Calculated properties

At the r2SCAN+rVV10 level, BiGeTe₃ (C2/m) shows a shear modulus of 12 GPa and a Young modulus of 30 GPa.

According to r2SCAN, Ba8Pd8O23 (P-1) has a shear modulus of 36 GPa and a Young modulus of 92 GPa.

At the r2SCAN level, Y₂HfN₃ (Fddd) shows a shear modulus of 152 GPa and a Young modulus of 365 GPa.

According to r2SCAN+rVV10, Cd5Se4S (P3m1) has a shear modulus of 14 GPa and a Young modulus of 39 GPa.

According to r2SCAN, NiPdCuIn (Pmmm) has a shear modulus of 63 GPa and a Young modulus of 167 GPa.

At the r2SCAN+rVV10 level, CeThO₄ (R-3m) shows a shear modulus of 87 GPa and a Young modulus of 229 GPa.

At the r2SCAN+U+rVV10 level, NiVTcO₇ (P-3) shows a shear modulus of 41 GPa and a Young modulus of 99 GPa.

According to r2SCAN, Ti₂AgN (P4/nmm) has a shear modulus of 83 GPa and a Young modulus of 210 GPa.

In the lab, Fe3Si (Fm-3m) shows a shear modulus of 88 GPa (experimental value quoted from Rausch and Kayser) and a Young's modulus of 200 GPa (polycrystal, 293 K, flexural resonance). According to r2SCAN, Fe₃Si (Pm-3m) has a shear modulus of 79 GPa and a Young modulus of 206 GPa.

At the r2SCAN level, Ta₄W₅Re₃C₈N₄ (Imm2) shows a shear modulus of 279 GPa and a Young modulus of 678 GPa.

At the r2SCAN level, ScZr₄Ir₂Cu₃Sn₅ (C2) shows a shear modulus of 68 GPa and a Young modulus of 171 GPa.

At the r2SCAN+U level, NiWO₄ (P2/c) shows a shear modulus of 75 GPa and a Young modulus of 196 GPa.

According to r2SCAN+rVV10, Mg4Pd5Sb4 (R3m) has a shear modulus of 34 GPa and a Young modulus of 92 GPa.

At the r2SCAN level, Al₃TaW₃N₈ (P6₃/mmc) shows a shear modulus of 231 GPa and a Young modulus of 553 GPa.

According to r2SCAN, Ca2Ir3Ga (R-3m) has a shear modulus of 56 GPa and a Young modulus of 149 GPa.

At the r2SCAN+rVV10 level, KS₉ (C2) shows a shear modulus of 5 GPa and a Young modulus of 13 GPa.

At the r2SCAN level, Ta₄Ga₂C₃ (P-3m1) shows a shear modulus of 102 GPa and a Young modulus of 262 GPa.

According to r2SCAN, Ir₃PtSn₄ (Pmna) has a shear modulus of 60 GPa and a Young modulus of 160 GPa.

At the r2SCAN level, ErPd₃Ge₂ (C2/m) shows a shear modulus of 43 GPa and a Young modulus of 117 GPa.

According to r2SCAN, RhSiAsP (P21) has a shear modulus of 90 GPa and a Young modulus of 224 GPa.

According to r2SCAN, RhPtGa (Pnma) has a shear modulus of 69 GPa and a Young modulus of 188 GPa.

According to r2SCAN, Ti2Cd4N (P-3m1) has a shear modulus of 57 GPa and a Young modulus of 144 GPa.

According to r2SCAN, LaPd₅Hg₂ (I4/mmm) has a shear modulus of 33 GPa and a Young modulus of 90 GPa.

According to r2SCAN+U, Sr₃Cu₂Mo₄O₁₆ (P1) has a shear modulus of 20 GPa and a Young modulus of 54 GPa.

At the PBEsol level, Pd8InB (P3m1) shows a shear modulus of 56 GPa and a Young modulus of 152 GPa.

According to r2SCAN, LiAu₁₄Zn₁₀In₃ (R3) has a shear modulus of 22 GPa and a Young modulus of 60 GPa.

According to r2SCAN, TmTcN2 (Pnma) has a shear modulus of 160 GPa and a Young modulus of 394 GPa.

According to r2SCAN+U+rVV10, CuCrO₄ (P-1) has a shear modulus of 36 GPa and a Young modulus of 90 GPa.

According to r2SCAN, NaLiCuAl₄Si₂ (I4mm) has a shear modulus of 31 GPa and a Young modulus of 78 GPa.

According to r2SCAN, MgV2O6 (R-3) has a shear modulus of 52 GPa and a Young modulus of 126 GPa.

According to r2SCAN, Li2NiMn3O8 (P4332) has a shear modulus of 74 GPa and a Young modulus of 189 GPa.

At the r2SCAN level, RhHfF₇ (P2₁/c) shows a shear modulus of 52 GPa and a Young modulus of 128 GPa.